With PET-OMat-S+D3(BJ) (machine-learned potential), we obtain for monoclinic ordered Sn1.5Si1.5N4 (C2) (+0.5% [001] uniaxial strain) a V/N of 12.2 Å³ per atom.
Calculations on TaV2C2 (P63/mmc) with PET-OMat-S (machine-learned potential) yield a formation energy per atom of -0.42 eV per atom.
With PBEsol, we obtain for cubic Ba2BiTaO6 (Fm-3m) (at 5 gigapascals) a theoretical band-gap energy of 2.39 eV. Experiment gives Ba2BiTaO6 (R-3) a band gap of 3.2 eV (film, 40 nm, optical absorption).
Calculations on tetragonal Au1 Ni2 Zn1 (I4/mmm) (under biaxial strain of -1.5% in the (001) plane) with PET-OMat-S (machine-learned potential) yield a V/N of 13.2 Å³ per atom.
Calculations on hexagonal Se6 Ta2 W1 (P-6m2) with rev-vdW-DF2 yield a density of states within about 0.2 eV of the Fermi energy of 0.570 states/eV per atom.
With r2SCAN, we obtain for cubic Co1 Ru7 (Fm-3m) (under biaxial strain of +1.6% in the (001) plane) a density of states within about 0.2 eV of the Fermi energy of 1.055 states/eV per atom, a strain energy of 11.14 meV per atom and an average in-plane stress (σ_xx + σ_yy)/2 (tensile > 0) of 8.171 GPa.
With evGW0@r²SCAN, we obtain for Li4Sr4Bi3Sb (I4mm) (+1.5% uniaxial strain along [100], other dimensions held) a theoretical band-gap energy of 1.42 eV.
With MACE-MPA-0 (machine-learned potential), we obtain for rhombohedral Al2 Ni4 Sn1 Y1 (R-3m) a bulk modulus B_0 of 89 GPa.
With CAM-B3LYP, we obtain for trigonal Gd2 S2 Te1 (P-3m1) (at the lattice parameters of Ac2S2Te) a net magnetization of 2.80 μ_B/atom.
With PBEsol, we obtain for rhombohedral Li1 Mn1 Ru2 (R-3m) (at 12 gigapascals) a lattice constant a of 3.995 angstrom, a cell parameter along the c axis of 9.769 angstrom, a theoretical density of 9.740 g/cm^3, an avg. NN distance r_NN of 2.442 angstrom, a shortest Mn nearest-neighbour distance of 2.441 angstrom and a maximum first-shell bond length around manganese of 2.446 angstrom.
Calculations on A-type Y2O3 (P-3m1) (-3.6% uniaxial strain along [1-100], other dimensions held) with HSE06 yield an avg. NN distance r_NN of 2.221 angstrom, a shortest Y nearest-neighbour distance of 2.158 angstrom and a maximum first-shell bond length around yttrium of 2.549 angstrom.
Calculations on trigonal Mg3 Pd4 Sn2 (P-3m1) with HSE12s+SOC yield a density of states within about 0.2 eV of the Fermi energy of 0.247 states/eV per atom.
With HSE06, we obtain for rhombohedral C3 N6 Sc2 (R-3c) (at 10 gigapascals) a lattice constant a of 5.620 angstrom, a cell parameter along the c axis of 28.85 angstrom, a theoretical density of 2.652 g/cm^3, an avg. NN distance r_NN of 1.378 angstrom, a shortest N nearest-neighbour distance of 1.211 angstrom and a maximum first-shell bond length around nitrogen of 1.211 angstrom.
Calculations on monoclinic Be2 S3 Te1 Zn2 (Cm) with GLLB-SC (remark: doubtful) yield an average electron effective mass of 0.38 m₀.
With PBEsol, we obtain for chalcopyrite CuAlSe2 (I-42d) an average electron effective mass of 0.11 m₀.
With PBEsol, we obtain for tetragonal Cu2 Dy1 Si2 (I4/mmm) a density of states within about 0.2 eV of the Fermi energy of 1.611 states/eV per atom, a spin polarisation near the Fermi level of -83.60 % and a largest on-site spin moment of 4.652 μB. Experiment gives it an ordered moment of 8.3 μB (for Dy).
With BEEF-vdW, we obtain for hexagonal Sn2 V1 (P6_222) a V/N of 20.2 Å³ per atom. As measured, Sn2 V1 (Fddd) has a volume of 20.24 Å³/atom (diffraction).
With PBEsol, we obtain for rhombohedral Au1 I5 Na4 (R-3m) a formation energy per atom of -1.09 eV per atom.
With MACE-MPA-0 (machine-learned potential), we obtain for Hf4AuHgC2 (P-6m2) a bulk modulus B_0 of 142 GPa.
Calculations on Mg5Lu (P4/mmm) with vdW-DF-cx yield a density of states within about 0.2 eV of the Fermi energy of 0.484 states/eV per atom.
Calculations on hexagonal Ba1 Mo1 Se3 (P6_3/mmc) with PBEsol yield a net magnetization of 0.26 μ_B/atom.
With SevenNet-0 (machine-learned potential), we obtain for tetragonal K2 Se4 Sn1 Zn1 (I-42m) a V/N of 28.9 Å³ per atom.
Calculations on Nb2Ru3IrCo2 (Pmm2) with PET-OMAD-S (machine-learned potential) yield a V/N of 13.5 Å³ per atom.
With MACE-MPA-0 (machine-learned potential), we obtain for K2NbCl2Br4 (C2/m) a V/N of 33.2 Å³ per atom.